Simulation summary

formula & space group & system & method & remark & theoretical bandgap [eV] & expt. \\
\hline
Ti2Ta & #63 & - & r²SCAN & - & 0.0 & - \\
Ag3AuTeSe & #146 & (0001) biaxial strain, ε_∥ = +1.6%, ε_⊥ = 0 & HSE06 & - & 1.1 & - \\
Ba3Y4O9 & R3 & - & HSE06 & - & 4.9 & band gap 5.59 eV (powder, diffuse reflectance) \\
TiVGe2Si2 & F222 & - & r2SCAN+SOC & - & 0.0 & - \\
Ca3MgAg2 & #123 & - & AM05 & - & 0.0 & - \\
InGaAl2P3As & #8 & - & HSE12s & - & 2.1 & - \\
TaW4 & #166 & (11-20) biaxial strain, ε_∥ = +2%, ε_⊥ = 0 & r²SCAN & - & 0.0 & - \\
GeO2 & Ibam & at 6 GPa & DD-RSH-CAM & - & 6.7 & GeO2 (rutile, P42/mnm) at ambient pressure: band gap 4.68 eV \\
ZrPtGe & #216 & (001) biaxial strain, ε_∥ = -4.5%, ε_⊥ = 0 & mBJ & - & 1.4 & - \\
RbLiZnF6 & #149 & in the RbLiHgF6 lattice & GGA-PBEsol & doubtful: a missing or small moment may come from starting with too little spin, or none & 0.0 & - \\
TaNbN2 & #157 & - & GGA-PBEsol & - & 0.0 & - \\
RbLiWO4 & #82 & under uniaxial strain of -2.4% in the [001] direction & mTASK & - & 6.8 & - \\